We ran SevenNet-l3i5 (machine-learned potential) on the (11$\bar{2}$0) surface of CrNi$_3$ intermetallic (space group No. 187) (7.4 Å thin film) and found that its surface energy is 2.67 J/m².

We ran DFT (PBE) on the (0001) surface of hcp Cd (13.2 Å thin film) and found that its calculated band gap is 0.00 eV. In experiments on bulk Cd (P63/mmc), the band gap is 0 eV (a metal, no gap).

We ran PET-OMat-S (machine-learned potential) on a neutral $\mathrm{V_{H}}$ center (site 1 of 2) in a sheet of CaH$_4$CdO$_4$ (supercell size: 20 atoms, reference: pure elements) and found that its defect formation energy is 3.09 eV.

We ran PBE+D3(BJ) on a nanosheet of rhombohedral InSe (1L) and found that its electron affinity is 4.36 eV. In experiments on InSe (layered, R3m), the electron affinity is 4.45 eV (few layers).

When ZrTe2 (space group C2/m) is calculated with DFT (PBEsol), the calculated band gap is 0.00 eV.

We ran SevenNet-l3i5 (machine-learned potential) on the (010) surface of W2GeSi3 (space group Amm2) (4.6 Å film) and found that its surface energy is 1.23 J/m².

We ran r2SCAN meta-GGA on the (11$\bar{2}$0) surface of barium sodium sulfide (BaNa$_2$S$_2$) (space group No. 164) (6.8 Å thin film) and found that its ionization potential is 4.36 eV.

When a neutral $\mathrm{Ge_{i}}$ center in GeSi$_{11}$ (space group No. 156) (36-site supercell) is calculated with DFT (PBE), the largest shift of a host atom is 1.451 Å.

When a nanosheet of WMoSe$_2$Te$_2$ is calculated with r2SCAN meta-GGA, the lattice constant a is 3.438 Å, the lattice constant b is 5.956 Å, the mean distance to the nearest neighbour is 2.601 Å, the height between the outermost atoms is 3.459 Å and the mean distance from Se to its 3 nearest neighbours is 2.552 Å.

When a neutral $\mathrm{V_{Ru}}$ center in FeSi-type RuSi (space group No. 198) (32-atom supercell, Si-rich conditions) is calculated with revTPSS (remark: doubtful: it includes the strain energy of another functional's geometry), the defect formation energy is 0.47 eV.

We ran HSE06@PBE on lead zirconium hafnium oxide (Pb$_3$ZrHf$_2$O$_9$) (space group No. 38) and found that its calculated band gap is 3.68 eV.

We ran DFT (PBE) on stannite-type Cu₂CoSiS₄ (remark: not the ground state) and found that its lattice constant a is 5.208 Å and its lattice constant c is 10.51 Å. In experiments on it, a = 5.27, c = 10.327 Å (stannite, 300 K).